Within r2SCAN meta-GGA, TaCo2Al intermetallic [P4/mmm, tetragonal] is found to have a bulk modulus of 202 GPa.
Within PBE+D3(BJ), GaB3N3P [Pmm2, orthorhombic] is found to have a density of 3.078 g/cm³, an average nearest-neighbour interatomic distance of 1.553 Å, a unit-cell edge length a of 2.808 Å, a lattice constant b of 6.673 Å, a c-axis lattice parameter of 5.043 Å and an average Ga-site bond length (3 nearest neighbors) of 1.806 Å.
L11 silver antimony telluride was studied in DFT (PBE), where its density of electronic states g(E) within roughly 0.2 eV on either side of the Fermi level equals 0.231 states/eV per atom and its ΔE relative to P4/mmm equals -56.91 meV per atom.
Sn3STe2 [P-3m1, trigonal] (uniaxial strain ∥ [0001]: -2%) was studied in SevenNet-0 (machine-learned potential) (remark: without LO-TO splitting), where its highest Γ-point phonon frequency equals 186 1/cm.
ordered HfGe0.5Si0.5O4 [R3m, rhombohedral] was studied in DFT (PBE), where its mean atomic volume equals 24 Å³ per atom.
Within MACE-MPA-0+D3(BJ) (machine-learned potential), sodium lanthanum titanate [P4/mmm, tetragonal] is found to have a lowest q = 0 optical phonon frequency ν_opt (minus sign if imaginary) of 56.54 1/cm.
AlBNP [Pmm2] was studied in r2SCAN+rVV10, where its E_form equals 0.1 eV atom⁻¹.
ordered Sn0.25Ge0.75Se0.75Te0.25 [Pm, monoclinic] was studied in rev-vdW-DF2, where its E_form equals -0.2 eV atom⁻¹.
alpha-cristobalite germanium oxide was studied in DFT (PBE), where its calculated band gap equals 3.3 eV. Experiment gives GeO2 (rutile, P42/mnm) a band gap of 4.68 eV (10 K, optical absorption).
Within HSE06@PBE, ilmenite NaSbO3 [R-3] is found to have a calculated band gap of 4.5 eV. As measured, it has a band gap of 3.6 eV (ilmenite).
Within r2SCAN meta-GGA, silicon dioxide [P3121, trigonal] is found to have a static dielectric constant κ of 4. When SiO2 (P3121) is measured, the static permittivity is 4.5 (quartz, approximate).
Within DFT (PBE), rubidium platinum carbide (Rb2PtC2) [P-3m1, trigonal] (in the unit cell of K2PtC2) (remark: doubtful) is found to have a static dielectric constant κ of 11.
anti-CdCl2-type cesium monoxide [R-3m, rhombohedral] (-3.6% biaxial (0001) strain at constant perpendicular cell length) was studied in DFT (PBE) (remark: doubtful), where its direction-averaged hole mass mh (harmonic mean) equals 2.645 m_0.
GeSiO4 [C2] (+0.8% biaxial strain in the (001) plane) was studied in DFT-LDA, where its E_strained − E_unstrained equals 0.091 meV per atom and its mean in-plane stress σ∥ (positive = tensile) equals 0.496 GPa.
Within DFT (PBEsol), GaAlPN [Pmm2, orthorhombic] (remark: doubtful) is found to have a density of electronic states g(E) within roughly 0.2 eV on either side of the Fermi level of 0.049 states/eV per atom.
ThHg2 intermetallic [P63/mmc, hexagonal] (ε_biax = -3.6% in the (10-10) plane) was studied in DFT (PBEsol), where its mean atomic volume equals 24 Å³ per atom. Experiment gives unstrained ThHg2 (P63/mmc) a volume of 24.96 Å³/atom (diffraction).
molybdenum was studied in RPBE, where its C44 equals 101.0 GPa. When Mo (Im-3m) is measured, the C44 is 110 GPa (bcc).
ordered Ca0.5Sr0.5MnO3 [P4/mmm, tetragonal] was studied in DFT (PBE) (remark: not the ground state), where its maximum local spin moment equals 2.619 Bohr magnetons.
Within r2SCAN meta-GGA, In2AlAsBi2 [P3m1] (at 2 GPa) is found to have a density of electronic states g(E) within roughly 0.2 eV on either side of the Fermi level of 0.045 states/eV per atom.
iron cobalt platinum boride (FeCoPt2B4) [Pm, monoclinic] was studied in DFT-LDA, where its density of electronic states g(E) within roughly 0.2 eV on either side of the Fermi level equals 0.232 states/eV per atom.
An isolated sheet of potassium bismuth chloride (KBiCl4) was studied in DFT (PBEsol), where its average nearest-neighbour interatomic distance equals 2.759 Å, its thickness between the outermost atoms equals 3.005 Å, its unit-cell edge length a equals 4.161 Å, its lattice constant b equals 7.919 Å and its average K-site bond length (6 nearest neighbors) equals 3.120 Å.
Within SevenNet-l3i5+D3(BJ) (machine-learned potential), In3AlO6 [R3] is found to have a lowest q = 0 optical phonon frequency ν_opt (minus sign if imaginary) of 132.4 1/cm.
YAlN2 [P4/mmm] was studied in rSCAN, where its conduction-band effective mass equals 0.13 m_0.
Na2SnCPO7 [P21/m] was studied in DFT (PBEsol), where its density of electronic states g(E) within roughly 0.4 eV on either side of the Fermi level equals 0.162 states/eV per atom.